{"compound": "ZnMn4O8", "space_group": "C2/m, No. 12", "system": "+2.4% (001) biaxial strain", "method": "PBE", "magnetization M [μ_B/atom]": 0.14}
{"compound": "Ge3SeTe2", "space_group": "C2/m, No. 12", "system": "at p = 4 GPa", "method": "BLYP", "remark": "doubtful: the gap is so narrow that the bands may be crossed or inverted", "calculated energy gap [eV]": 0.13}
{"compound": "Mn2TmB2C", "space_group": "I4/mmm, No. 139", "method": "SevenNet-l3i5 (machine-learned potential)", "remark": "doubtful: it relaxed to a cell whose proportions differ from the given one's by over 8%", "elastic stiffness coefficient c44 [GPa]": 16.41, "VRH Poisson's ratio": 0.380}
{"compound": "In2O3", "space_group": "P6/mmm", "method": "PBE", "V/N [Å³ per atom]": 16.9, "experiment": "In2O3 (R-3c): volume 12.61 Å³/atom (diffraction)"}
{"compound": "6H-CdI2", "space_group": "P-3m1, No. 164", "system": "-1.5% (0001) biaxial strain", "method": "PBE+D3(BJ)", "V/N [Å³ per atom]": 34.8, "experiment": "unstrained CdI2 (P3m1): volume 35.47 Å³/atom (diffraction)"}
{"compound": "rhombohedral Bi2Se3", "system": "+0.8% (0001) biaxial strain", "method": "GFN1-xTB (tight binding)", "strain energy Es [meV/atom]": 0.785, "average in-plane stress (tensile positive) [GPa]": 0.597}
{"compound": "Ti2NbHfO8", "space_group": "Cmmm, No. 65", "method": "CHGNet 0.3.0 (machine-learned potential)", "minimum optical phonon frequency ω_min at the Γ point (imaginary modes negative) [cm^-1]": 55.23}
{"compound": "ZrSiO4", "space_group": "I41/amd, No. 141", "system": "(001) in-plane biaxial strain of +1.5%, no out-of-plane cell relaxation", "method": "HSE06@PBE", "calculated minimum direct energy gap [eV]": 6.980}
{"compound": "parascandolaite (MgKF3)", "method": "GW (G0W0 from LDA)", "calculated minimum direct energy gap [eV]": 11.60}
{"compound": "α-V2O5", "space_group": "Pmmn, No. 59", "method": "PBE0", "calculated energy gap [eV]": 4.11, "experiment": "band gap 2.3 eV"}
{"compound": "ordered AlTe0.25Se0.5S0.25", "space_group": "P3m1, No. 156", "method": "PBE+D3(BJ)", "V/N [Å³ per atom]": 25.1}
{"compound": "In2STe2", "system": "free-standing 2D crystal", "method": "PBE", "mean nearest-neighbour (NN) spacing [angstrom]": 2.822, "thickness between the outermost atoms [angstrom]": 6.873, "unit cell dimension a [angstrom]": 4.106, "avg. 1NN shell distance (In site) [angstrom]": 2.869}
{"compound": "Pt2SnSe6", "space_group": "P-3m1, No. 164", "method": "rev-vdW-DF2", "formation energy from the elements [eV/atom]": -0.36}
{"compound": "ordered Nb0.5Ta0.5Si", "space_group": "Pmm2, No. 25", "method": "r2SCAN", "average DOS within approximately ±0.2 eV of the Fermi level [states/eV per atom]": 0.344, "mean Fermi speed [10⁵ m/s]": 6.826}
{"compound": "NbTa2Si3C6", "space_group": "P3m1, No. 156", "method": "PET-OMAD-S (machine-learned potential)", "bulk modulus B [GPa]": 203}
{"compound": "ordered Cd0.5Zn0.5Sc2O4", "space_group": "F-43m, No. 216", "method": "SevenNet-l3i5 (machine-learned potential)", "V/N [Å³ per atom]": 12.8}
{"compound": "rock-salt PbTe", "system": "+1.2% strain applied along the [001] axis", "method": "LDA", "calculated energy gap [eV]": 0.58, "experiment": "unstrained PbTe (Fm-3m): band gap 0.29 eV (bulk)"}
{"compound": "AlScO3", "space_group": "R32, No. 155", "method": "PBEsol", "unit cell dimension a [angstrom]": 5.064, "c [angstrom]": 13.57, "mass density [g/cm³]": 3.966, "mean nearest-neighbour (NN) spacing [angstrom]": 1.956, "min. Sc–1NN distance [angstrom]": 2.009, "maximum first-shell Sc–neighbour separation r_max [angstrom]": 2.195, "experiment": "AlScO3 (perovskite, Pnma): density 4.28 g/cm³"}
{"compound": "SnTiSrBaO6", "space_group": "Pmmm, No. 47", "method": "LDA", "calculated minimum direct energy gap [eV]": 2.971}
{"compound": "Ga3AlSb4", "space_group": "P3m1", "method": "PBE", "V/N [Å³ per atom]": 30.1}
{"compound": "fcc Au", "method": "TPSS", "average DOS within approximately ±0.2 eV of the Fermi level [states/eV per atom]": 0.281, "mean Fermi speed [10⁵ m/s]": 13.53, "direction-averaged Drude plasma frequency [eV]": 8.949, "product of resistivity and electron mean free path, averaged over directions [10⁻¹⁶ Ω m²]": 8.450, "experiment": "plasma energy 8.7 eV"}
{"compound": "ZnSn4S5", "space_group": "I4/mmm, No. 139", "method": "r2SCAN", "formation energy from the elements [eV/atom]": -0.46}
{"compound": "Al3BiAsSb", "space_group": "P3m1", "method": "PET-OMat-S (machine-learned potential)", "elastic stiffness coefficient c44 [GPa]": 25.72, "VRH Poisson's ratio": 0.256, "polycrystalline P-wave velocity [km s⁻¹]": 4.306, "vt (polycrystal) [km s⁻¹]": 2.466, "Debye temperature (elastic) [K]": 265.7}
{"compound": "GaAl2Sb3", "space_group": "P3m1", "method": "PBE+D3", "remark": "without LO-TO splitting", "highest optical phonon frequency at Γ [cm^-1]": 323}